DFT results

Mn2Ni4AuSi [R-3m]; PBEsol; mean atomic volume 11.9 Å³ per atom
GaBPSb [P3m1]; LDA (remark: without LO-TO splitting); maximum zone-center phonon frequency (no LO-TO splitting) 677 1/cm
CuSbCl2I2 [P3m1], at 2 GPa; PBE+D3(BJ); volume strain ε_V -6.215 %
α-Cr2O3, -3% biaxial strain in the (0001) plane; r2SCAN; maximum local spin moment 2.700 μB [observed: unstrained Cr2O3 (R-3c): ordered moment 2.8 μB (for Cr, 4.2 K)]
ordered Si0.5Ge2.5Sb4 [Pm]; PET-OMat-S (machine-learned potential); enthalpy of formation 0.26 eV atom⁻¹
spinel CoNi2S4, -1.2% biaxial strain in the (001) plane; r2SCAN; mean atomic volume 14.3 Å³ per atom
Sc2InGaSe6 [R3]; LDA (remark: doubtful: it includes the strain energy of another functional's geometry); enthalpy of formation -1.03 eV atom⁻¹
BaPd2PAs [P4mm], +3% shear strain between [001] and [100]; PBEsol; average distance from each atom to its closest neighbor 2.618 angstrom; d_min(Ba–first shell) 3.332 angstrom; longest center-to-vertex distance in the Ba coordination polyhedron 3.676 angstrom
Pb4S3Se [R-3m], -3% biaxial strain in the (0001) plane; PBEsol; strain energy E_s 12.38 meV atom⁻¹; average of the two in-plane principal stresses (tension taken as positive) -2.540 GPa
Cd2ZnCl6, atomically thin sheet, +2.4% biaxial strain in its plane; LDA; CBM depth below vacuum 4.04 eV
BeIn2P2S [P-6m2]; r2SCAN; calculated direct band gap 0.786 eV
GeS2 [I-42d], +1% uniaxial strain along [110]; HSE06@PBE; calculated direct band gap 3.604 eV
ordered MoSe1.5Te0.5 [P3m1], +1.2% biaxial strain in the (0001) plane; LDA; calculated energy gap 0.26 eV [observed: MoSe1.5Te0.5 (alloy, P63/mmc): optical gap 1.42 eV (1 layer, photoluminescence peak)]
Ba3Re2NiO9 [P63/mmc]; r2SCAN; magnetic moment 0.27 μB/atom
zinc-blende CdS [F-43m]; GW (G0W0 from PBE); calculated energy gap 2.17 eV [observed: band gap 2.42 eV (sphalerite, 298 K)]
Zr3Fe3B [Fd-3m]; PBE; magnetic moment 0.73 μB/atom
Al2S3 [R-3c], +1% biaxial strain in the (0001) plane; PBE; strain energy E_s 2.195 meV atom⁻¹; average of the two in-plane principal stresses (tension taken as positive) 2.030 GPa
HgTe [F-43m]; PBEsol; mean atomic volume 34.5 Å³ per atom [observed: volume 33.70 Å³/atom (diffraction)]
Ga3AlP3Sb [P3m1]; PBEsol; mean atomic volume 22.2 Å³ per atom
6H-ZnS; LDA; cell parameter a 3.750 angstrom; lattice constant c 18.41 angstrom; ρ_calc 4.332 g cm⁻³; average distance from each atom to its closest neighbor 2.297 angstrom [observed: a = 3.82, c = 18.71 Å (6H), density 4.099 g/cm³ (6H)]
RbCr2F7 [P2/m]; PBE+U; mean atomic volume 16.9 Å³ per atom
löllingite-type RuAs2; r2SCAN+rVV10; mean atomic volume 16.8 Å³ per atom [observed: volume 16.61 Å³/atom (diffraction)]
HfVO4 [P-4m2]; PBEsol; enthalpy of formation -2.76 eV atom⁻¹
InGa2As3 [Imm2], at 2 GPa; PBEsol; longest center-to-vertex distance in the Ga coordination polyhedron 2.445 angstrom; volume strain ε_V -2.898 %
HfGeN2 [P4/mmm]; r2SCAN; mean density of states in a window of roughly ±0.2 eV centred on E_F 0.342 states/eV per atom; avg. Fermi velocity v_F 7.369 10⁵ m/s
VTaO4 [Cmc21]; PBE; m_e* 1.41 m_e
RuNi3SiGe3 [Pm]; PBEsol; enthalpy of formation -0.42 eV atom⁻¹
GeSiAs2O [Cc], -3.6% biaxial strain in the (100) plane; PBEsol; m_e* 0.29 m_e
Cu3NbSe2S2 [Cmm2], +0.5% biaxial strain in the (001) plane; PBE (remark: doubtful); m_e* 1.14 m_e
β-InSe; HSE06; calculated energy gap 1.16 eV [observed: band gap 1.27 eV (300 K, optical absorption)]
IrO2 [Pa-3]; r2SCAN (remark: doubtful); mean density of states in a window of roughly ±0.4 eV centred on E_F 0.612 states/eV per atom
AlMoN2 [P-3m1], on the lattice of CrMoN2; revPBE; calculated energy gap 0.00 eV